formula; symmetry; system; experiment; functional; remark; result
Cd3Sc2SiO8; Cm; -; -; LDA; doubtful; orientationally averaged effective hole mass (harmonic average) 2.991 m₀
NbBi2O6; Pbca; at 20 GPa; -; r²SCAN; -; N(E) within ~0.4 eV of EF 0.332 states/eV per atom
Sn3Sb5; P4mm; -; -; GGA-PBEsol; doubtful: it includes the strain energy of another functional's geometry; heat of formation 0.00 eV/atom
tetragonal TlNiSb₂; P-4m2; -; -; GGA-PBEsol; -; calculated band gap Eg 0.00 eV
rhombohedral Hf₅C₂N₃; R-3m; -1.2% biaxial strain in the (0001) plane; -; GGA-PBE; -; ε⊥ (normal to the (0001) plane) 0.734 %
orthorhombic CdSnSbBi; Pmm2; -3% biaxial strain in the (100) plane; -; rev-vdW-DF2; -; "N(E) within ~0.2 eV of EF 0.454 states/eV per atom; mean carrier speed at the Fermi energy 6.987 10⁵ m/s; mean in-plane stress σ∥ (positive = tensile) -1.226 GPa"
trigonal TaSSe; P3m1; -; -; PBE+D3(BJ); -; "density ρ 8.175 g/cc; average nearest-neighbour interatomic distance 2.520 angstrom; lattice parameter a 3.360 angstrom; lattice constant c 24.26 angstrom; mean bond length between the Ta site and its 6 nearest neighbours 2.532 angstrom"
rhombohedral Cd₅S₃Se₂; R3m; +2% biaxial strain in the (0001) plane, other dimensions held; -; GGA-PBEsol; -; "strain energy 8.108 meV per atom; mean in-plane stress σ∥ (positive = tensile) 2.396 GPa"
tetragonal Li₃Ag; I4/mmm; -; -; PBE+D3(BJ); -; "N(E) within ~0.2 eV of EF 0.360 states/eV per atom; mean carrier speed at the Fermi energy 8.090 10⁵ m/s; GH 12.04 GPa; E_VRH 32.07 GPa; relative energy E_rel (reference: P63/mmc structure) -7.98 meV per atom; Voigt-Reuss-Hill Poisson ratio ν_VRH 0.332"
TiO2; P42/nmc; on the lattice of HfO2; TiO2 (TiO2(B)): band gap = 3.0 eV (n-type); GW (G0W0 from PBE); -; calculated band gap Eg 2.91 eV
cubic Cs₂RbBiF₆; Fm-3m; -; volume = 22.96 Å³/atom (diffraction); r²SCAN; -; atomic volume 23.6 Å^3/atom
rhombohedral HgZnSTe; R3m; -; -; Stillinger-Weber (force field); -; atomic volume 26.6 Å^3/atom